Crystal & Space group & System & Method & Remark & Result & expt. \\
\hline
ordered In₀.₅Ga₀.₅N & #160 & - & RPBE & - & theoretical maximum bandgap in the neighbourhood of the Fermi energy 0.407 eV; theoretical E_gap (HOMO-LUMO) 0.407 eV & In0.5Ga0.5N (alloy, wurtzite, P63mc): band gap 1.75 eV (film, 295 K, optical absorption) \\
ZrGeS₃Se & #156 & phosphorus at the sulfur position (site 2 of 3), 8.33% P & PBE+D3(BJ) & - & density of states N(E) averaged over approximately E_F ± 0.4 eV 0.238 states/eV per atom & - \\
CdHg₃Zn₂Te₆ & #156 & neutral missing mercury atom (site 1 of 3), 36-atom cell & AM05 & doubtful & M_tot per cell 0.356 Bohr magnetons; maximum site-projected spin moment 0.073 Bohr magnetons & - \\
Zr₄CN₃ & #221 & - & DFT (PBEsol) & - & density of states N(E) averaged over approximately E_F ± 0.4 eV 0.285 states/eV per atom; polycrystalline shear modulus in the Voigt-Reuss-Hill approximation 170.1 GPa; E_VRH 419.8 GPa; energy of mixing ΔE_mix (reference states: ZrN and ZrC, both in space group Fm-3m) -33.61 meV atom⁻¹ & - \\
SnPbS₂ & - & slab cut parallel to the (110) plane, about 12 Å thick ({100} on the underlying cubic axes) & DFT (r2SCAN) & - & VBM depth below vacuum 4.2 eV & - \\
Cs2PdI6 & I4/mmm & (100) surface, 13.3 Å film & HSE06@PBE & - & theoretical band-gap energy 1.3 eV & - \\
HfTaNbC₃ & #44 & - & r²SCAN+rVV10 & - & density of states N(E) averaged over approximately E_F ± 0.2 eV 0.277 states/eV per atom & - \\
CdHgZnSe₃ & #156 & (11-20) surface, 6.3 Å film & DFT (PBEsol) & - & specific surface energy 0.3 J/m² & - \\
Mo₃CrN₄ & #164 & indium at the chromium position, 1 in 4 & DFT (PBEsol) & doubtful: it includes the strain energy of another functional's geometry & substitution energy 4.4 eV & - \\
HfMn₂ & #194 & - & DFT (PBEsol) & - & ΔE_f -0.3 eV atom⁻¹ & formation enthalpy -61 kJ/mol (give or take 0.021, by direct synthesis calorimetry) \\
MoRu₂Al & #225 & - & DFT (PBEsol) & - & density of states N(E) averaged over approximately E_F ± 0.2 eV 0.908 states/eV per atom; avg. Fermi velocity v_F 2.495 10⁵ m/s; polycrystalline shear modulus in the Voigt-Reuss-Hill approximation 95.86 GPa; E_VRH 256.5 GPa; C11 355.2 GPa; C12 217.7 GPa & - \\
InGaP2 & Pmn21 & (100) surface, 8.1 Å film & revTPSS & - & EA 3.7 eV & - \\
InAl₂N₃ & #156 & neutral missing aluminum atom (site 4 of 4), 36-atom cell & DFT (r2SCAN) & doubtful: the moment doesn't fit the electron count, so bands are partly filled on this k-mesh & M_tot per cell 2.75 Bohr magnetons; maximum site-projected spin moment 0.468 Bohr magnetons & - \\
MgCdCl4 & C2/m & - & DFT (r2SCAN) & - & effective mass of electrons 0.47 m_0 & - \\
cotunnite-type SrH2 & Pnma & (001) surface, 10.8 Å film & RPBE & - & EA 1.2 eV & - \\
α-Fe & - & (001) surface, 9.9 Å film & DFT (PBE) & doubtful & density of states N(E) averaged over approximately E_F ± 0.2 eV 1.065 states/eV per atom & - \\